{"compound": "TaIrGe", "space_group": "F-43m", "system": "on the lattice of TaIrSi", "method": "B3PW91", "calculated smallest direct gap [eV]": 2.894}
{"compound": "rhombohedral Pb3Sn2SeTe4", "space_group": "R-3m", "method": "PBEsol0", "calculated smallest direct gap [eV]": 1.024}
{"compound": "Rb2NaTa3O9", "space_group": "P-3m1", "system": "on the lattice of K2NaTa3O9", "method": "hybrid DFT (HSE06)", "calculated smallest direct gap [eV]": 3.831}
{"compound": "Mg2AsP3", "space_group": "C2", "method": "HSEsol+SOC", "calculated smallest direct gap [eV]": 1.762, "hole mass (harmonic mean over directions) [m_e]": 0.337}
{"compound": "GePtS2Se2", "space_group": "Imm2", "method": "DD-PBE0+SOC", "calculated smallest direct gap [eV]": 1.023}
{"compound": "orthorhombic InAlAsSb", "space_group": "Pmm2", "system": "-2.4% biaxial strain in the (100) plane", "method": "hybrid DFT (HSE06)", "calculated smallest direct gap [eV]": 1.040}
{"compound": "Ga5Al3TeSe7", "space_group": "P3m1", "method": "rVV10", "calculated smallest direct gap [eV]": 0.259}
{"compound": "orthorhombic MgZn3O4", "space_group": "Amm2", "method": "rev-vdW-DF2", "calculated smallest direct gap [eV]": 1.261, "lab value": "Mg0.25Zn0.75O (alloy, wurtzite, P63mc): band gap = 3.8 eV (film, 300 K, optical absorption)"}
{"compound": "wurtzite cadmium selenide", "space_group": "P6_3mc", "system": "+2.25% shear strain between [1-100] and [0001]", "method": "rSCAN", "calculated smallest direct gap [eV]": 1.019, "lab value": "unstrained CdSe (P63mc): band gap = 1.7 eV (300 K)"}
{"compound": "rhombohedral Cu3VS3Se", "space_group": "R3m", "method": "hybrid DFT (HSE06)", "calculated smallest direct gap [eV]": 2.306}
{"compound": "tetragonal Cs2Sr2PBi", "space_group": "P4mm", "system": "+3% biaxial strain in the (100) plane, other dimensions held", "method": "mBEEF", "calculated smallest direct gap [eV]": 1.268}
{"compound": "wurtzite gallium nitride", "system": "-1.2% uniaxial strain along [11-20]", "method": "vdW-DF-C09", "calculated smallest direct gap [eV]": 1.863, "lab value": "unstrained GaN (P63mc): band gap = 3.4 eV (bulk)"}
{"compound": "rhombohedral In5Al3As8", "space_group": "R3m", "system": "on the lattice of In5Al3P8", "method": "optB88-vdW", "calculated smallest direct gap [eV]": 0.628}
{"compound": "monoclinic PbCd2SeTe2", "space_group": "Cm", "system": "+0.75% uniaxial strain along [010]", "method": "DFT (r2SCAN)", "calculated smallest direct gap [eV]": 1.824}
{"compound": "Mg2HgZn5Se8", "space_group": "P3m1", "system": "-1.5% uniaxial strain along [11-20]", "method": "DD-RSH-CAM", "calculated smallest direct gap [eV]": 1.982}
{"compound": "orthorhombic ZrGe2C3", "space_group": "Imm2", "method": "EV93", "calculated smallest direct gap [eV]": 1.096}
{"compound": "hexagonal SnCdSe2", "space_group": "P6_3mc", "method": "hybrid DFT (HSE06)", "calculated smallest direct gap [eV]": 0.817}
{"compound": "orthorhombic In3Ga2AlP6", "space_group": "C222", "method": "r2SCANh", "calculated smallest direct gap [eV]": 2.120}
{"compound": "tetragonal Cd2GeSiN4", "space_group": "I-4", "system": "on the lattice of Zn2GeSiN4", "method": "DD-RSH-CAM", "calculated smallest direct gap [eV]": 4.359}
{"compound": "tetragonal MgAlGaSnAs4", "space_group": "I-4", "system": "at 1 GPa", "method": "HISS", "calculated smallest direct gap [eV]": 2.081}
{"compound": "trigonal Ge6SSeTe4", "space_group": "P3m1", "method": "LC-ωPBE", "calculated smallest direct gap [eV]": 3.839}
{"compound": "cubic Mg3PCl3", "space_group": "Pm-3m", "method": "PBEsol+D3(BJ)+SOC", "calculated smallest direct gap [eV]": 2.288}
{"compound": "Ag2BrCl", "space_group": "Cmmm", "method": "LDA (VWN)", "calculated smallest direct gap [eV]": 0.826}
{"compound": "trigonal GaBNP", "space_group": "P3m1", "system": "-3.6% biaxial strain in the (0001) plane", "method": "GW (G0W0 from PBE)", "calculated smallest direct gap [eV]": 1.476}
{"compound": "monoclinic Sc3AsS2Se4", "space_group": "Cm", "system": "+1.5% uniaxial strain along [010]", "method": "DFT (LDA)", "calculated smallest direct gap [eV]": 0.920}
{"compound": "monoclinic Sc2InAlN4", "space_group": "P2/m", "method": "GW (G0W0 from r2SCAN)", "calculated smallest direct gap [eV]": 2.741}
{"compound": "trigonal RbAg3Te2", "space_group": "P-3m1", "method": "RS-DDH", "calculated smallest direct gap [eV]": 3.123}
{"compound": "monoclinic AuP2", "space_group": "P2_1/c", "method": "LC-ωPBE", "calculated smallest direct gap [eV]": 4.626}
{"compound": "rhombohedral B2NP", "space_group": "R3m", "method": "DFT (LDA)", "calculated smallest direct gap [eV]": 1.633}
{"compound": "orthorhombic SnSiGe2", "space_group": "Pmc2_1", "method": "MGGAC", "calculated smallest direct gap [eV]": 0.751}
{"compound": "trigonal KYS2", "space_group": "P-3m1", "method": "hybrid DFT (HSE06)", "calculated smallest direct gap [eV]": 4.083}
{"compound": "half-Heusler TiCoAs", "space_group": "F-43m", "system": "at 4 GPa", "method": "hybrid DFT (HSE06)", "calculated smallest direct gap [eV]": 2.758}